Simulation summary

GeSiO3 (space group #221)
functional: PBEsol
median ħω of optical transitions: 5.815 eV

Sr2BiSbO4BrCl (space group #6), at 4 gigapascals
functional: TPSS
hole conductivity effective mass (directional harmonic mean): 1.342 m₀

Ga2AlN3 (space group #156), +2% (0001) biaxial strain
functional: r2SCAN
volume: 11.4 A^3/atom

Hf3V2C3N2 (space group I4/mmm)
functional: MACE-MPA-0 (machine-learned potential)
volume: 11.0 A^3/atom

Na2Ba2UO2S4 (space group P-1), +4.5% biaxial strain in the (001) plane
functional: PBEsol
remark: without LO-TO splitting
ω_max(Γ): 653 cm^-1

NiSiP2 (space group #115), +0.5% (001) biaxial strain
functional: GAM
volume: 16.9 A^3/atom

CdSnSTe (space group #8), at 4.5 gigapascals
functional: r2SCAN
volume: 24.4 A^3/atom

HfGeSe (space group #129)
functional: PET-MAD-S 1.6 (machine-learned potential)
volume: 18.9 A^3/atom
lab value: volume 18.61 Å³/atom (diffraction)

Nb6Cr5Ni (space group #71), -2.4% uniaxial strain parallel to [001]
functional: MACE-MPA-0 (machine-learned potential)
energy relative to the unstrained structure: 3.170 meV per atom
uniaxial stress (+ tensile, − compressive): -2.854 GPa

Ba3Zn4Ge2 (space group C2/m)
functional: r2SCAN
volume: 27.9 A^3/atom

CoIr2Ni3GeSi5 (space group #25)
functional: PBEsol
calculated electronic band gap: 0.00 eV

Ti3Ni2Ga3 (space group #189)
functional: optB88-vdW
calculated electronic band gap: 0.00 eV

CsMg3ZnPAs2 (space group #25), -1% (010) biaxial strain
functional: GAM
average electron effective mass: 0.22 m₀

SrCaPt4Sb4 (space group #99), +3% (001) biaxial strain
functional: OFR2
remark: doubtful
density of states N(E) averaged over approximately E_F ± 0.2 eV: 0.521 states/eV per atom
energy relative to the unstrained structure: 10.04 meV per atom

SrCuCrS3 (space group #11), ↑↑↓↓
functional: HSE06
net magnetization: 0.00 μB/atom

RbYBiH (space group R3m), on the lattice of RbInBiH
functional: r2SCAN
C33: 42.32 GPa
C44: 12.15 GPa
Hill-averaged Poisson ratio: 0.378
polycrystalline longitudinal sound velocity: 2.800 km/s
speed of sound (shear waves, polycrystal): 1.241 km/s
Debye temperature (elastic): 130.8 K